First-principles data

LiLaBiSb in P4/nmm, #129 by DFT-r2SCAN -> resistivity at 300 K 38 μΩ cm
ZrIBr in P-6m2, #187, temperature: 300 by Boltzmann equation in r2SCAN+rVV10 -> mean lattice thermal conductivity at 300 K by the Boltzmann equation in r2SCAN 11.08 W/(m K)
MgGa2Te2Se2 in P1 by DFT-HSE06 -> calculated band gap 2.5 eV
Ag$_3$In$_3$Te$_4$I$_4$ in P-4, #81 by r2SCAN+rVV10 -> formation energy -0.4 eV per atom
CsBrClF in Cm by r2SCAN+rVV10 -> calculated band gap 2.7 eV
LuSiB$_3$O$_8$ in P2$_1$/c, #14, gap: HSE06 by the Bethe-Salpeter equation (on r2SCAN's bands, from HSE06's gap) -> photon energy of the first bright exciton (counted from HSE06's gap) 6.04 eV
CsBC7 in P-6m2 by DFT-r2SCAN -> density 2.84 g/cm³, cohesive energy 6.83 eV/atom
hexagonal BaTiS3 in P63/mmc by r2SCAN+rVV10 -> formation energy -2.0 eV per atom
NaBa$_3$N in P6$_3$/mmc, #194 by r2SCAN+rVV10, from the Fermi surface -> mean plasma frequency 2.68 eV
Ni$_2$SiS$_3$ in Imm2, #44 by DFT-PBEsol -> density 4.26 g/cm³, states at Fermi level 0.68 per eV per atom
KNiSe$_2$ in R-3m, #166 by DFT-r2SCAN (remark: the magnetic order is undecided) -> largest atomic moment 0.91 μB, magnetisation 0.00 T, size of the spin polarisation at Fermi level 0.0 %, lead of parallel spins over the best other order 0.0 meV per magnetic atom
β-alumina (NaAl$_{11}$O$_{17}$) by DFT-HSE06 -> formation energy -3.1 eV per atom
CsBrCl$_4$ in P-1, #2 by r2SCAN+rVV10 with independent particles and HSE06's gap, where absorption reaches 1 per μm (remark: by direct transitions alone, 0.26 eV above the indirect gap) -> photon energy at which absorption reaches 1 per μm 3.91 eV
Pt$_5$TlAs in P4/mmm, #123 by DFT-r2SCAN -> net magnetic moment 0.0 μB per atom
AlPS$_4$ in P-42c, #112 by DFT-r2SCAN -> volume 26 Å³ per atom [experimental value: AlPS4 (P222): volume 23.99 Å³/atom (diffraction)]
SiO$_2$ in I-42d, #122 by Boltzmann equation in r2SCAN -> mean lattice thermal conductivity in r2SCAN at 300 K 10.99 W/(m K) [experimental value: SiO2 (amorphous, fused quartz glass): thermal conductivity 1.4 W/(m K)]
LaPtSb in F-43m by QSGW -> least direct gap by QSGW 0.68 eV
MgBCH in P2/c by DFT-r2SCAN -> calculated band gap 1.5 eV
SrTe2Br in Cmcm by r2SCAN+rVV10 -> formation energy -1.4 eV per atom
half-Heusler CaAuBi by DFT-r2SCAN -> width of the hyperbolic range of photon energy 0.00 eV, chroma C* 5, lightness L* 75, redness a* 2, yellowness b* -5, least plasma energy over polarisations 1.73 eV
(NO)(ClF$_4$) in I4cm, #108 by HSE06+D3 -> calculated least direct gap 3.73 eV, density 2.31 g/cm³, energy above competing phases -7 meV/atom
Ti$_3$In in Pm-3m, #221 by DFT-r2SCAN -> calculated band gap 0.0 eV
DyCu2In in Fm-3m by DFT-r2SCAN -> density 9.44 g/cm³, energy above competing phases 29 meV/atom, states at Fermi level 0.32 per eV per atom
L12 ZrRh$_3$ in Pm-3m, #221 by DFT-r2SCAN -> phonon-limited resistivity at 300 K along the best direction in r2SCAN 11.96 μΩ cm, ratio of the highest to the lowest resistivity by direction in r2SCAN 1, phonon-limited resistivity at 77 K by Ziman's formula in r2SCAN 1.71 μΩ cm, rise of the phonon-limited resistivity with temperature at 300 K in r2SCAN 0.36 % per K, Drude lifetime of the electrons at 300 K in r2SCAN 10.8 fs, plasma energy in r2SCAN 6.15 eV
K$_2$PdH$_3$ in Immm, #71 by r2SCAN+rVV10 -> highest plasma frequency 5.36 eV, ratio of the highest to the middle plasma frequency 2.6
Sr2Ca in Pnma by DFT-HSE06 -> volume 52 Å³ per atom
ZnNi$_3$O$_6$ in R3, #146 by r2SCAN+U -> largest atomic moment 1.59 μB, magnetisation 0.25 T, lead of parallel spins over the best other order 10 meV per magnetic atom
CdCN$_2$ in R-3m, #166 by DFT-HSE06 (remark: without LO-TO splitting) -> highest zone-center phonon frequency 2054 cm⁻¹
Lu$_4$PdGa$_{12}$ in Im-3m, #229 by PBEsol, Reuss's bound at 300 K -> Reuss bulk modulus at 300 K by PBEsol 85 GPa
LiBeN in Pbcm, #57 by rev-vdW-DF2 -> volume 7 Å³ per atom [experimental value: LiBeN (P21/c): volume 8.58 Å³/atom (diffraction)]
Ti$_2$Ta$_2$O in C2/m, #12 by DFT-r2SCAN -> density 10.75 g/cm³, states at Fermi level 0.785 per eV per atom
alpha-BiI in C2/m, #12 by r2SCAN+D4 -> net magnetic moment 0.0 μB per atom